Crystal, Space group, lab value, Method, "κ_L (Slack, 300 K) [W m-1 K-1]"
Cd2ZnS3, "Cmc21, orthorhombic", -, Slack's formula on r2SCAN's elastic constants, 1.24
NaNb2O4(AsO4), "P21/c, monoclinic", -, Slack's formula on r2SCAN's elastic constants, 2.02
ZnAl2O4 spinel, -, "thermal conductivity = 27.3 W/(m K) (ceramic, 97.0% dense, xenon flash)", Slack's formula on r2SCAN's elastic constants, 16.0
MgS, F-43m, -, Slack's formula on r2SCAN+rVV10's elastic constants, 5.5
Gd4O4Se3, "Amm2, orthorhombic", -, Slack's formula on r2SCAN's elastic constants, 2.2
Na6MgCl8, Fm-3m, -, Slack's formula on r2SCAN's elastic constants, 2.06
MgNiP4O12, "C2/c, monoclinic", -, Slack's formula on r2SCAN+U's elastic constants, 4.25
Zn2VN3, "Cmc21, orthorhombic", -, Slack's formula on r2SCAN's elastic constants, 6.1
Sr2ZrO4, "P42/ncm, tetragonal", -, Slack's formula on r2SCAN's elastic constants, 4.04
orthorhombic LiGaS2, -, "thermal conductivity = 9.108 W/(m K) (along b, 296.7 K, laser flash)", Slack's formula on r2SCAN's elastic constants, 2.5
Ca3Al3NbSi2O14, P321, -, Slack's formula on r2SCAN's elastic constants, 3.7
Ag8SiS6, "Pna21, orthorhombic", "thermal conductivity = 0.28 W/(m K) (polycrystal, 303 K, laser flash with calculated heat capacity)", Slack's formula on r2SCAN's elastic constants, 0.1
Cu2Mg(PO4)2, "P21/c, monoclinic", -, Slack's formula on r2SCAN+U's elastic constants, 3.79
Ga4GeSb2Te, "I-42m, tetragonal", -, Slack's formula on r2SCAN+rVV10's elastic constants, 7.25
In2TiO5, "Pnma, orthorhombic", -, Slack's formula on r2SCAN's elastic constants, 4.62
zinc-blende GaN, -, "GaN (wurtzite, P63mc): thermal conductivity = 2 W/(cm K)", Slack's formula on r2SCAN's elastic constants, 63.4
PrZnSbO, "P4/nmm, tetragonal", -, Slack's formula on r2SCAN's elastic constants, 2.1
Lu2(CN2)3, "R-3c, rhombohedral", -, Slack's formula on r2SCAN's elastic constants, 0.727
YSbO4, "P-1, triclinic", -, Slack's formula on r2SCAN's elastic constants, 3.9
Ba2Cu3O5, "Cmmm, orthorhombic", -, Slack's formula on r2SCAN+U's elastic constants, 5.23
CdAs2, "I4122, tetragonal", -, Slack's formula on r2SCAN+rVV10's elastic constants, 2.5
BaZn2O3, "Immm, orthorhombic", -, Slack's formula on r2SCAN's elastic constants, 7.67
Ga2SnO4, "Ama2, orthorhombic", -, Slack's formula on r2SCAN's elastic constants, 1.3
clinopyroxene CaCoSi2O6, -, -, Slack's formula on r2SCAN+U's elastic constants, 6.98
In4Te3, "Pnnm, orthorhombic", -, Slack's formula on r2SCAN+rVV10's elastic constants, 0.9
ZnHfN2, "P3m1, trigonal", -, Slack's formula on r2SCAN's elastic constants, 19.2
Mn2VO5, "C2/c, monoclinic", -, Slack's formula on r2SCAN+U's elastic constants, 5.7
Ca6HfS8, Fm-3m, -, Slack's formula on r2SCAN's elastic constants, 7.7
beta-Ca2SiO4, P21/c, -, Slack's formula on r2SCAN's elastic constants, 4.85
Ni34Zr3O40, "I4/mmm, tetragonal", -, Slack's formula on r2SCAN+U's elastic constants, 3.59
BaSrCu2O4, "P4/mmm, tetragonal", -, Slack's formula on r2SCAN+U's elastic constants, 13.4
AgCrSe2, "R3m, rhombohedral", "thermal conductivity = 0.55 W/(m K) (polycrystal, 295 K, laser flash diffusivity with DSC heat capacity)", Slack's formula on r2SCAN's elastic constants, 3.09